Computed values

montroydite (HgO) (space group Pnma), +0.75% shear strain between [001] and [100]
functional: HSE06@PBE
calculated VBM–CBM gap: 2.18 eV
observed: unstrained HgO (Pnma): band gap = 2.2 eV (at an unstated temperature)

MoTiN2 (space group P-6)
functional: TPSS
N(E) within ~0.4 eV of EF: 0.294 states/eV per atom

YTe (space group P-6m2)
functional: DFT-PBE
lattice parameter a: 4.102 Å
c lattice constant: 4.040 Å
density: 6.108 g/cm3
mean NN distance: 3.113 Å
shortest Y–neighbor distance in the first coordination shell: 3.113 Å
d_max from Y to its first coordination shell: 3.113 Å

ZrTiO4 (space group P-4m2)
functional: DFT-PBE
mean atomic volume: 10.8 Å³/atom

CuMg3S4 (space group P-6m2)
functional: SevenNet-l3i5 (machine-learned potential)
remark: without LO-TO splitting
highest Γ-point phonon frequency: 339 cm⁻¹

MnFe3Pd2Pt2 (space group P4mm)
functional: PET-OMat-S (machine-learned potential)
mean atomic volume: 14.2 Å³/atom

Cd2BaSb2 (space group P-3m1)
functional: DFT-PBEsol
GH: 15.66 GPa
polycrystalline Young's modulus (Hill): 41.89 GPa
c11: 77.76 GPa
c12: 27.55 GPa
c13: 27.80 GPa
c33: 66.04 GPa

LaScB2S6 (space group R-3)
functional: PET-OMat-S+D3(BJ) (machine-learned potential)
E_form: -1.25 eV per atom

ZrCl4 (space group P2/c), +1.5% equibiaxial strain in (010), other strain components zero
functional: PBE+D3(BJ)
softest optical mode frequency at q = 0 (negative if unstable): 38.17 cm⁻¹
average ε∞: 3.275
long-wavelength index of refraction (isotropic average): 1.810

AlRhTi2 (space group P4/mmm)
functional: MACE-MPA-0 (machine-learned potential)
remark: doubtful: it relaxed to a cell whose proportions differ from the given one's by over 8%
c44: 72.28 GPa
polycrystalline Poisson's ratio ν (Hill average): 0.391

Al2TeSe (space group P6_3mc)
functional: rev-vdW-DF2
bulk modulus B: 27 GPa

SnAl2MgO6 (space group P-3m1)
functional: vdW-DF2
calculated VBM–CBM gap: 0.00 eV

InGa4YN6 (space group Cm)
functional: DFT-PBEsol
calculated VBM–CBM gap: 1.25 eV

Ni2CoW (space group Pmmm)
functional: SevenNet-0 (machine-learned potential)
remark: not the ground state
mean atomic volume: 12.1 Å³/atom

SnCdSc2O6 (space group P-6m2)
functional: DFT-PBE
E_form: -2.11 eV per atom

NbMoWO9 (space group P4mm)
functional: r2SCAN+rVV10
remark: doubtful: it includes the strain energy of another functional's geometry
E_form: -2.14 eV per atom

SnSi3Ge4 (space group I212121)
functional: DFT-PBE
density: 4.326 g/cm3
mean NN distance: 2.460 Å
lattice parameter a: 5.743 Å
lattice parameter b: 5.755 Å
c lattice constant: 22.93 Å

Pb2TiZrO6 (space group P4/mcc)
functional: DFT-PBEsol
E_form: -2.43 eV per atom

InV2C (space group P6_3/mmc), biaxially strained by +1.5% in the (0001) plane
functional: SevenNet-l3i5 (machine-learned potential)
mean atomic volume: 13.7 Å³/atom

Li2HCl (space group R-3m)
functional: DFT-r2SCAN
mean atomic volume: 13.2 Å³/atom

MoSSe, sheet, +0.5% biaxial strain in its plane
functional: Stillinger-Weber (force field)
remark: without LO-TO splitting
highest Γ-point phonon frequency: 490 cm⁻¹

In2PSb (space group P3m1), biaxially strained by +0.5% in the (11-20) plane
functional: DFT-PBEsol
remark: doubtful: the k-mesh, or the interpolation on it, may be too coarse
N(E) within ~0.2 eV of EF: 0.061 states/eV per atom

HfTiCrN3 (space group P3m1), uniaxially strained by -1.2% along [0001]
functional: DFT-PBEsol
lattice parameter a: 3.075 Å
c lattice constant: 7.063 Å
density: 9.201 g/cm3
mean NN distance: 2.106 Å
shortest Cr–neighbor distance in the first coordination shell: 2.047 Å
d_max from Cr to its first coordination shell: 2.096 Å

InScN2 (space group P-3m1)
functional: DFT-PBE
bulk modulus B: 179 GPa